Computed values

According to rSCAN, HgI (Fm-3m, cubic) (remark: doubtful: it includes the strain energy of another functional's geometry) has a relative total energy (I4/mmm phase taken as zero) of 211.2 meV/atom.
At the RPBE level, Ag2AuSb (P3m1, trigonal) shows a density of states N(E) averaged over approximately EF ± 0.2 eV of 0.374 states/eV per atom.
According to r2SCAN, WNb3O8 (Cmmm, orthorhombic) has a lattice constant a of 6.989 angstrom, a lattice constant b of 7.026 angstrom, a c lattice constant of 5.692 angstrom, a ρ of 7.018 g/cm^3, an average nearest-neighbour interatomic distance of 1.994 angstrom and a shortest W–neighbor distance in the first coordination shell of 1.924 angstrom.
According to PBEsol, Cu3Co2 (R-3m, rhombohedral) (biaxially strained by +3% in the (0001) plane, cell otherwise fixed) has a density of states N(E) averaged over approximately EF ± 0.2 eV of 0.942 states/eV per atom, a spin polarization ratio near the Fermi energy of -63.83 %, a largest local spin magnetic moment μ_spin of 1.594 μB, a strain energy per atom of 26.15 meV/atom and an average in-plane stress (tensile positive) of 12.10 GPa.
Experiment gives SnSe (alpha-SnSe, GeS type, orthorhombic Pnma) a bulk modulus of 31.1 GPa (synchrotron powder XRD in DAC). According to r²SCAN+SOC, NaCl-type SnSe has a bulk modulus B0 of 53 GPa.
At the PET-MAD-S 1.6 (machine-learned potential) level, GaAl5P6 (P31m, trigonal) (biaxially strained by +1.6% in the (0001) plane, cell otherwise fixed) shows a strain energy per atom of 6.505 meV/atom and an average in-plane stress (tensile positive) of 3.080 GPa.
According to SevenNet-l3i5 (machine-learned potential), HfZr3O8 (Pmm2, orthorhombic) (+0.75% uniaxial strain parallel to [100]) has a strain energy per atom of 0.387 meV/atom and a uniaxial stress (+ tensile, − compressive) of 1.404 GPa.
According to PBEsol, YSn3 (Fm-3m) (at 3 GPa) (remark: doubtful) has a Fermi velocity averaged over the Fermi surface of 6.125 10⁵ m/s.
According to PET-OMat-S (machine-learned potential), AlInAs2 (P-4m2, tetragonal) (in the InAlP2 lattice) has an elastic tensor component C44 of 35.42 GPa, a Poisson's ratio (Voigt–Reuss–Hill average) of 0.375, a vL (polycrystal) of 5.028 km/s, a transverse elastic wave velocity in the polycrystal of 2.249 km/s and an elastic-constant Debye temperature TD of 264.1 K.
At the r2SCAN level, Cu2SeTe (P-6m2, hexagonal) (+1.6% uniaxial strain parallel to [0001]) shows a density of states N(E) averaged over approximately EF ± 0.2 eV of 0.583 states/eV per atom, a Fermi velocity averaged over the Fermi surface of 6.180 10⁵ m/s, a strain energy per atom of 0.613 meV/atom and a uniaxial stress (+ tensile, − compressive) of 0.559 GPa.
At the r2SCAN level, WP (P-6m2) (-2% uniaxial strain along [11-20]) shows a density of states N(E) averaged over approximately EF ± 0.2 eV of 0.359 states/eV per atom and a Fermi velocity averaged over the Fermi surface of 7.096 10⁵ m/s.
According to r2SCAN, Al3AsP2 (P3m1, trigonal) has a hole effective mass (harmonic mean over directions) of 0.335 m0.
At the PBE level, AgCuO (F-43m, cubic) shows a volume per atom of 13.9 A^3/atom.
In the lab, CrAgS2 (R3m) shows a volume of 17.93 Å³/atom (4 K, diffraction). At the PBE level, CrAgS2 (R3m, rhombohedral) shows a volume per atom of 18.4 A^3/atom.
According to PBE, SnGa2MnO6 (P-6m2, hexagonal) has a density of states N(E) averaged over approximately EF ± 0.2 eV of 0.215 states/eV per atom, a spin polarization ratio near the Fermi energy of 17.72 % and a largest local spin magnetic moment μ_spin of 3.838 μB.
At the SevenNet-0 (machine-learned potential) level, TiHfMgO5 (Amm2, orthorhombic) (-1.2% uniaxial strain parallel to [001]) shows a strain energy per atom of 1.033 meV/atom and a uniaxial stress (+ tensile, − compressive) of -2.177 GPa.
At the PBE level, a 2D sheet of Sb2SSeTe (biaxially strained in plane by +4.5%) (remark: without LO-TO splitting) shows a top zone-centre optical mode of 202 cm^-1.
According to PET-OMAD-S+D3(BJ) (machine-learned potential), AsSbSeTe2 (R3m) has a lowest zone-centre optic mode frequency (negative when imaginary) of 55.23 cm^-1.
At the RPBE level, TiZrPb2O6 (Pmm2, orthorhombic) (remark: doubtful: it relaxed to a cell whose proportions differ from the given one's by over 8%) shows a calculated Eg (direct) of 2.543 eV.
In experiments on Si3N4 (P31c), the optical gap is 5.6 eV (powder, diffuse reflectance edge). At the PBE0 level, α-Si3N4 (P31c, trigonal) shows a calculated Eg (direct) of 6.888 eV.
According to PBEsol+D3(BJ), Au3Rb3Sb2 (R-3m, rhombohedral) (-1.5% uniaxial strain parallel to [0001]) has a calculated Eg (direct) of 0.840 eV.
Experiment gives Au (Fm-3m) a volume of 16.96 Å³/atom (diffraction). At the r2SCAN level, Au shows a volume per atom of 17.6 A^3/atom.
According to PBEsol, TaGe (Pm, monoclinic) has a density of states N(E) averaged over approximately EF ± 0.4 eV of 0.553 states/eV per atom.
At the LDA level, BiPbLi (F-43m, cubic) shows a lowest zone-centre optic mode frequency (negative when imaginary) of 90.73 cm^-1.